- Ru, +3% uniaxial strain along [0001]: DFT-HSE06 volume 13.4 Å³/atom; vs lab value: unstrained Ru (P63/mmc): volume 13.55 Å³/atom (diffraction)
- LaPtNiZn [R3m]: PET-OMat-S (machine-learned potential) volume 19.8 Å³/atom
- SnGeSi4 [I-4m2], -1.5% biaxial strain in the (001) plane: DFT-PBEsol volume 22.1 Å³/atom
- AlB2N3 [I-4m2], +0.5% biaxial strain in the (001) plane: DFT (LDA) volume 7.2 Å³/atom
- Hf4PtPd [P4/mmm, #123]: PET-MAD-S 1.6 (machine-learned potential) volume 19.3 Å³/atom
- ordered CaMg1.5Zn0.5 [R-3m, #166]: OFR2 volume 25.1 Å³/atom
- Ca3MgAsSe2Cl [Immm]: DFT-HSE06 volume 24.9 Å³/atom
- Y2SbO2 [I4/mmm, #139]: SevenNet-l3i5 (machine-learned potential) volume 20.1 Å³/atom
- V4NiPd [Cmmm, #65], -1.5% biaxial strain in the (001) plane: SevenNet-l3i5 (machine-learned potential) volume 13.2 Å³/atom
- MoV2TaC4 [Pmm2, #25]: DFT-HSE06 volume 9.7 Å³/atom
- ordered CdS0.4Se0.6 [Imm2, #44]: PET-MAD-S 1.6 (machine-learned potential) volume 27.4 Å³/atom
- Sn2Pb3Se6 [C2, #5]: HSE03 volume 30.5 Å³/atom
- CaZnGe [P63/mmc, #194]: DFT (LDA) volume 20.2 Å³/atom
- Ba2Se3 [I41md, #109]: PET-OMat-S (machine-learned potential) volume 33.4 Å³/atom
- ordered AlP0.6As0.4 [R3m, #160]: DFT-PBEsol volume 21.4 Å³/atom
- K2AgIrH6 [P-3m1]: DFT-r2SCAN volume 15.2 Å³/atom